crystal  symmetry  case  method  bulk modulus K [GPa]  expt.
orthorhombic CuAl3  Cmmm  -  PET-OMAD-S (machine-learned potential)  91  -
cubic Ir3RhAl4  Im-3m  -  PET-OMAD-S (machine-learned potential)  219  -
rock-salt MgSe  Fm-3m  +3% uniaxial strain along [110]  GGA-PBEsol  61  MgSe (Fm-3m): bulk modulus 62.8 GPa (powder, energy-dispersive X-ray diffraction under pressure)
rutile SnO2  P42/mnm  -  GGA-PBEsol  190  bulk modulus 212.3 GPa (single crystal, 298 K, ultrasonic pulse superposition)
wurtzite indium(III) nitride  P63mc  -  GGA-PBEsol  135  bulk modulus 125.5 GPa (powder, x-ray diffraction in a diamond-anvil cell)
TiSiC2  P3m1  -  PET-OMAD-S (machine-learned potential)  180  -
monoclinic trimagnesium diantimonide (Mg3Sb2)  C2/m  -  PET-OMAD-S (machine-learned potential)  45  Mg3Sb2 (P-3m1): bulk modulus 36.4 GPa (resonant ultrasound spectroscopy)
CuPt-ordered InP0.5As0.5  -  -  GGA-PBEsol  61  -
Li4I3Cl  Pm-3m  -  GGA-PBE  21  -
tetragonal molybdenum dihydride (MoH2)  I4/mmm  on the lattice of TiH2  r²SCAN  215  -
monoclinic ordered Ta0.5Nb0.5P  Pc  -  PET-OMAD-S (machine-learned potential)  189  -
tetragonal VRuN  P4/nmm  -  GGA-PBEsol  324  -